When YAu2 in I4/mmm is calculated with DFT (PBE), the average volume per atom is 21.2 A^3/atom.

When akimotoite (magnesium metasilicate) in R-3 is calculated with PET-MAD-S 1.6+D3(BJ) (machine-learned potential), the average volume per atom is 8.7 A^3/atom. In the lab, it shows a volume of 8.75 Å³/atom (diffraction).

When TaNb3Si2C6 in P3m1 is calculated with r2SCAN meta-GGA, the average volume per atom is 12.9 A^3/atom.

When ZrZn2In in P4/mmm is calculated with DFT (PBE), the average volume per atom is 18.6 A^3/atom.

We ran DFT (PBE) on GaPO4 in C2221 and found that its average volume per atom is 15.0 A^3/atom. In the lab, it shows a volume of 13.89 Å³/atom (diffraction).

We ran DFT-LDA on Ni6GaSi in P4/mmm (+2% uniaxial strain along [110]) and found that its average volume per atom is 10.4 A^3/atom.

We ran DFT (PBE) on sinoite (disilicon dinitride oxide) (-0.5% biaxial strain in the (001) plane) and found that its average volume per atom is 12.1 A^3/atom. When unstrained Si2N2O (Cmc21) is measured, the volume is 11.76 Å³/atom (diffraction).

When Ni6GeSi in P4/mmm (+2% uniaxial strain along [001]) is calculated with DFT (PBE), the average volume per atom is 11.2 A^3/atom.

When silver indium selenide in I41/amd is calculated with PET-MAD-S 1.6 (machine-learned potential), the average volume per atom is 22.6 A^3/atom. In experiments on AgInSe2 (I-42d), the volume is 27.27 Å³/atom (diffraction).

We ran DFT (PBE) on Mg2SnGeO6 in R3 and found that its average volume per atom is 10.9 A^3/atom.

We ran SCAN on In3AsSb2 in I-4m2 and found that its average volume per atom is 32.4 A^3/atom.

We ran BLYP on BST50 in Pm (at 6 GPa) and found that its average volume per atom is 12.7 A^3/atom.

We ran DFT (PBEsol) on Ta2TiAl9 in Fmmm and found that its average volume per atom is 15.8 A^3/atom.

When HfZrO4 in R-3m is calculated with MACE-MPA-0 (machine-learned potential), the average volume per atom is 11.2 A^3/atom.

When Na2Bi2S3Te in Cm (+1.6% uniaxial strain along [100]) is calculated with PET-OMat-S (machine-learned potential), the average volume per atom is 27.0 A^3/atom.

We ran PBE+U on Rb3FeSi2O7 in C2/c and found that its average volume per atom is 18.2 A^3/atom.